Computed values

WC run on Sr2YScPt4Zn2 (space group C222) finished: D(E) averaged from about 0.2 eV below to about 0.2 eV above EF = 0.483 states/eV per atom
r2SCAN run on tetragonal Rb2ZrCl4Br2 (space group I4/m, tetragonal) (remark: doubtful) finished: hole effective mass (harmonic mean over directions) = 1.992 m_e
PBEsol run on cubic TaIrCo4 (space group F-43m, cubic) finished: compression modulus = 254 GPa
LAK run on tetragonal YSi2NbO8 (space group I-4m2, tetragonal) finished: calculated energy gap = 3.19 eV
rev-vdW-DF2 run on tetragonal NbAs (niobium monoarsenide) (space group I41md, tetragonal), under biaxial strain of +2.4% in the (100) plane finished: strain energy = 14.46 meV/atom, mean in-plane stress (negative in compression) = 5.341 GPa
HSE06 run on Ba4GeP (space group P4/mmm), +5.4% shear strain between [110] and [001] finished: D(E) averaged from about 0.2 eV below to about 0.2 eV above EF = 0.547 states/eV per atom, strain energy = 2.964 meV/atom, tangential stress = 0.438 GPa
HISS run on monoclinic Ta2MoCB2 (space group Pm, monoclinic) finished: D(E) averaged from about 0.2 eV below to about 0.2 eV above EF = 0.190 states/eV per atom
PBEsol run on rhombohedral CsLaS2 (space group R3m, rhombohedral) finished: volume = 31.6 Å^3/atom
rVV10 run on monoclinic InAl3N2As2 (space group Cm, monoclinic), lattice parameters set to GaAl3N2As2 values finished: D(E) averaged from about 0.2 eV below to about 0.2 eV above EF = 0.075 states/eV per atom
r²SCAN0 run on zinc-blende ZnO finished: calculated Eg^dir = 3.375 eV; vs experimental value: band gap 3.27 eV (zinc blende)
PBEsol run on tetragonal CsMg4As3 (space group P4/mmm, tetragonal) (remark: without LO-TO splitting) finished: highest phonon wavenumber at q = 0 (without LO–TO splitting) = 308 cm^-1
HSE06 run on rhombohedral CoPtF6 (space group R-3, rhombohedral), under biaxial strain of -1.6% in the (10-10) plane finished: lowest optical-branch frequency at the BZ center (negative for an imaginary mode) = 132.4 cm^-1
HSE06 run on zircon dysprosium orthovanadate finished: calculated energy gap = 3.90 eV; vs experimental value: band gap 3.72 eV (powder, diffuse reflectance)
PET-OMat-S (machine-learned potential) run on NaLiZnS2 (space group P3m1) finished: ΔHf = -1.09 eV atom⁻¹
PBEsol run on cubic LiNbRhTl (space group F-43m, cubic) finished: calculated energy gap = 0.76 eV
r²SCAN-L run on TiSiC2 (space group Cm) finished: hole effective mass (harmonic mean over directions) = 1.672 m_e